Mo2Ru3Co [Cm] by DFT-PBE → density of states within about 0.2 eV of the Fermi level 1.049 states/eV per atom
Fe2Co3Ni3 [P4mm], +1.5% biaxial strain in the (110) plane by EAM (force field) → energy relative to the unstrained cell 4.584 meV/atom, mean in-plane stress, positive in tension 4.308 GPa
ordered Mg₀.₅Hg₀.₅Te [#227] by r²SCAN+D3(BJ) (remark: doubtful: it includes the strain energy of another functional's geometry) → energy relative to the P4/mmm order 53.80 meV/atom
MnP-type nickel monogermanide by PET-OMat-S (machine-learned potential) → volume 13.6 Å³/atom; vs observed: volume 13.40 Å³/atom (diffraction)
rock-salt zinc(II) oxide [#225], (001) plane strained biaxially by -1% by WC (remark: doubtful: it includes the strain energy of another functional's geometry) → energy relative to the unstrained cell 0.903 meV/atom
AlBaHSi [#156] by DFT-PBE → volume 21.1 Å³/atom
Hg₃PtSe₃Te [#123] by PET-MAD-S 1.6 (machine-learned potential) → bulk modulus 65 GPa
ordered NbAs₀.₅P₀.₅ [#44], (001) plane strained biaxially by -2.25% by PET-OMAD-S (machine-learned potential) → energy relative to the unstrained cell 15.18 meV/atom, mean in-plane stress, positive in tension -6.642 GPa